Simulation summary

[HSE06+D3] orthorhombic PTeF3 (space group Pmn21, orthorhombic), under an applied pressure of 8 GPa: computed smallest valence-to-conduction band gap at the same k-point = 3.084 eV, harmonic average of the effective mass of holes over crystal directions = 0.682 m_e
[r²SCAN] Cs2ScI5 (space group P4/mmm), -1.5% uniaxial strain along [001]: E_strained − E_unstrained = 1.183 meV per atom, σ (uniaxial, tension positive) = -0.483 GPa
[GGA-PBEsol] monoclinic MgZn3Cd2S2Se4 (space group Cm, monoclinic): ΔH_f = -0.8 eV/atom
[r²SCAN] rhombohedral B3Al5As3Sb5 (space group R3m, rhombohedral): lattice constant a = 3.994 Å, lattice parameter c = 79.69 Å, density = 4.528 g cm⁻³, average nearest-neighbor distance ⟨d_NN⟩ = 2.376 Å
[HSE06] monoclinic PbMg2ZnSe4 (space group Pm, monoclinic), with the lattice vectors of PbCd2ZnSe4: computed smallest valence-to-conduction band gap at the same k-point = 2.532 eV
[rVV10] triclinic C4H10S (space group P1, triclinic): volume per atom = 9 Å³/atom
[r²SCAN] cubic Zr4Pt7Ge6 (space group Im-3m, cubic), under an applied pressure of 5 GPa: lattice constant a = 8.244 Å, density = 12.84 g cm⁻³, average nearest-neighbor distance ⟨d_NN⟩ = 2.653 Å, shortest center-to-vertex distance in the Zr coordination polyhedron = 2.915 Å, d_max from Zr to its first coordination shell = 2.958 Å, volumetric strain = -2.593 %
[MACE-MPA-0 (machine-learned potential)] tetragonal NbAu (space group P4/mmm, tetragonal) (remark: without LO-TO splitting): highest optical phonon frequency at Γ = 168 cm^-1
[HSE06] FeCo9Pt2 (space group P3m1) (remark: doubtful: the cell isn't fully relaxed): net magnetization = 1.8 μ_B/atom
[EAM (force field)] trigonal Ti3MoAl2 (space group P-3m1, trigonal), -0.75% uniaxial strain parallel to [0001]: E_strained − E_unstrained = 0.494 meV per atom, σ (uniaxial, tension positive) = -1.179 GPa
[HSE03] tetragonal HfZrIr2Co2In2 (space group P-4m2, tetragonal), -2.4% equibiaxial strain in (001): net magnetization = 0.3 μ_B/atom
[r²SCAN] Ag9InSn2 (space group P-6m2), +3% biaxial strain in the (0001) plane: DOS near E_F (about ±0.4 eV) = 0.302 states/eV per atom, average of the two in-plane principal stresses (tension taken as positive) = 3.122 GPa
[GGA-PBEsol] trigonal BaLa2Se3 (space group P-3m1, trigonal): lowest optical phonon frequency at Γ (imaginary shown as negative) = 75.75 cm^-1
[r2SCAN+rVV10] orthorhombic Pt4P2O9 (space group Pnma, orthorhombic): harmonic average of the effective mass of holes over crystal directions = 1.614 m_e
[HSE06] B8 MgTe, +1% uniaxial strain parallel to [1-100]: computed bandgap energy = 1.4 eV; vs measured: unstrained MgTe (F-43m): band gap 3.5 eV (quoted in the Experimental column of Table 1)
[LDA] triclinic C8H6N2O2Se4 (space group P-1, triclinic): harmonic average of the effective mass of holes over crystal directions = 0.445 m_e